Within HLE16, ZnTe (space group F-43m) (+4.5% shear strain between [001] and [110]) is found to have a calculated band gap of 1.98 eV. Experiment gives unstrained ZnTe (zinc blende, F-43m) a band gap of 2.25 eV.
Within LMBJ, SrZn2O3 (space group Immm) is found to have a mean electron effective mass of 0.40 electron masses.
cubic ScCu4In (space group F-43m, cubic) was studied in SevenNet-0 (machine-learned potential), where its formation energy equals -0.27 eV per atom.
Within DFT (LDA), orthorhombic AuAg3 (space group Fmmm, orthorhombic) is found to have a density of states within about 0.4 eV of the Fermi level of 0.264 states/eV per atom.
Within DFT (r2SCAN), hexagonal LaCu2Ga3 (space group P6/mmm, hexagonal) (+1.6% biaxial strain in the (10-10) plane, other dimensions held) (remark: without LO-TO splitting) is found to have a highest zone-center phonon frequency of 231 cm⁻¹.
Within SevenNet-0 (machine-learned potential), InGaAlVAs4 (space group Pm) (+1.6% uniaxial strain along [100]) (remark: without LO-TO splitting) is found to have a highest zone-center phonon frequency of 287 cm⁻¹.
Within PET-OMat-S (machine-learned potential), tetragonal LaPdSi (space group I4_1md, tetragonal) (+2.25% uniaxial strain along [110], other dimensions held) is found to have a lowest optical phonon at the zone centre (negative if imaginary) of 62.40 cm⁻¹.
Within SevenNet-l3i5 (machine-learned potential), orthorhombic GdScO3 (+2% uniaxial strain along [100]) is found to have a volume of 12.9 Å³ per atom. In the lab, unstrained GdScO3 (Pnma) shows a volume of 12.47 Å³/atom (diffraction).